Computed values

AgCu [P4/mmm], +1.5% uniaxial strain along [001] by DFT (PBEsol) => N(E) within ~0.2 eV of EF 0.280 states/eV per atom, average Fermi velocity 10.07 10⁵ m/s
PtCuAl4 [P4/mmm], at 6 GPa by revTPSS => N(E) within ~0.2 eV of EF 0.339 states/eV per atom
FeCo7 [Pmm2] by DFT-LDA => N(E) within ~0.2 eV of EF 1.036 states/eV per atom, spin polarization P close to the Fermi level -52.40 %, largest local spin magnetic moment μ_spin 2.314 μ_B
ordered Na2Al0.75In0.25Pb [P-6m2] by PET-MAD-S 1.6 (machine-learned potential) => cell volume per atom 28.2 Å³/atom
ordered ZnS0.5Se0.5 [P-4m2], +1% biaxial strain in the (001) plane by HSE06@PBE => theoretical band-gap energy 2.49 eV
orthorhombic tridymite (SiO2) [C2221] by DFT (PBEsol) => cell volume per atom 15.4 Å³/atom; vs experiment: volume 15.08 Å³/atom (diffraction)
ordered In0.5Al0.5GaO3 [Cm] by mBJ => electron effective mass 0.36 m₀
Ag2ZnTiO4 [P-3m1] by MACE-MPA-0 (machine-learned potential) => elastic stiffness constant C44 17.73 GPa
Hf5Nb3 [Pm], at 20 GPa by WC => theoretical band-gap energy 0.00 eV
PtRu2CoSi4 [Pm] by DFT (PBE) (remark: doubtful: it includes the strain energy of another functional's geometry) => enthalpy of formation -0.59 eV per atom
baddeleyite-type HfO2, +4.5% biaxial strain in the (001) plane, other dimensions held by DFT (PBEsol) => nearest-neighbor distance averaged over all atoms 2.104 Å, shortest bond length from Hf to its first coordination sphere 2.080 Å, distance from Hf to its farthest first-shell neighbor 2.408 Å
TiSn2S3Se3, 2D sheet, +1% uniaxial strain along a shortest lattice vector by hybrid DFT (HSE06) => theoretical band-gap energy 0.85 eV
LuS [P63mc] by revPBE => theoretical band-gap energy 0.00 eV
Rb3VO3F2 [Fmm2] by PBE+U => cell volume per atom 20.7 Å³/atom
HfTaGe2Si2 [C2] by MACE-MPA-0 (machine-learned potential) => cell volume per atom 16.0 Å³/atom
L12 Cu3Ag, +2% biaxial strain in the (001) plane, other dimensions held by DFT (r2SCAN) (remark: doubtful) => average Fermi velocity 9.018 10⁵ m/s
Ba3ZrTi2O9 [Pmm2], +2.25% shear strain between [100] and [010] by rigid-ion Morse (force field) (remark: doubtful) => strain energy per atom 2.350 meV/atom, shear stress 2.473 GPa
Pb2SnS3 [P-3m1] by SevenNet-0 (machine-learned potential) => elastic stiffness constant C44 33.74 GPa, isotropic Poisson ratio (VRH) 0.314, polycrystalline P-wave velocity 3.455 km/s, polycrystalline shear wave velocity 1.800 km/s, elastic Debye temperature θD 201.4 K
LaLuV2O8 [I-4m2] by DFT (PBE) (remark: doubtful) => directionally averaged hole effective mass (harmonic mean) 4.567 m₀
ordered Ta0.5Nb1.5AsBi [Pmm2] by DFT (PBEsol) => lowest Γ-point phonon frequency excluding acoustic modes (imaginary reported as negative) 45.58 cm-1
MgV2O4 [I41/amd], +0.5% biaxial strain in the (001) plane by DFT (PBEsol) => N(E) within ~0.4 eV of EF 0.637 states/eV per atom, strain energy per atom 0.378 meV/atom, mean in-plane stress (negative in compression) 1.042 GPa
Zr2Pt3S2Se8 [P-3m1] by optB88-vdW => N(E) within ~0.4 eV of EF 0.186 states/eV per atom
NaMnO2 [P-1], -1% biaxial strain in the (001) plane by MACE-MPA-0+D3(BJ) (machine-learned potential) => strain energy per atom 2.190 meV/atom, mean in-plane stress (negative in compression) -3.220 GPa
GaSe [P63/mmc], +3% biaxial strain in the (11-20) plane by PET-OMAD-S (machine-learned potential) => cell volume per atom 21.3 Å³/atom; vs experiment: unstrained GaSe (P-6m2): volume 24.14 Å³/atom (diffraction)
ordered Ga0.6Al0.4P0.6As0.4 [R3m] by GFN1-xTB (tight binding) => B0 65 GPa
ordered Sc0.5In0.5N [R-3m], -0.75% uniaxial strain along [0001] by DFT (r2SCAN) => theoretical Eg^dir 3.121 eV
Ga4B3P7 [Cm] by DFT (PBE) => theoretical band-gap energy 0.65 eV
Si, sheet by LAK => work function φ 4.64 eV
ordered Co2Hf0.5Zr0.5Si2 [C2/m], -0.8% biaxial strain in the (001) plane by DFT (PBEsol) => N(E) within ~0.2 eV of EF 0.523 states/eV per atom, strain energy per atom 2.136 meV/atom, mean in-plane stress (negative in compression) -3.097 GPa
Hf2Au [I4/mmm], +3% biaxial strain in the (001) plane by DFT (PBE) => cell volume per atom 20.9 Å³/atom; vs experiment: unstrained Hf2Au (I4/mmm): volume 20.19 Å³/atom (diffraction)
C11b Cr2Al, +1% uniaxial strain along [110] by DFT (PBE) => a-axis length 2.967 Å, c-axis lattice parameter 8.619 Å, density 5.734 g/cm^3, nearest-neighbor distance averaged over all atoms 2.456 Å, shortest bond length from Cr to its first coordination sphere 2.372 Å, distance from Cr to its farthest first-shell neighbor 2.393 Å; vs experiment: unstrained Cr2Al (tetragonal, I4/mmm): a = 2.998, c = 8.63 Å; unstrained Cr2Al (I4/mmm): density 5.633 g/cm³ (X-ray)
ordered Rb0.5Li0.5BiO2 [C2] by SevenNet-0+D3(BJ) (machine-learned potential) => Voigt–Reuss–Hill shear modulus 12.28 GPa, E_VRH 31.29 GPa, isotropic Poisson ratio (VRH) 0.274, polycrystalline P-wave velocity 2.528 km/s, polycrystalline shear wave velocity 1.411 km/s, elastic Debye temperature θD 174.3 K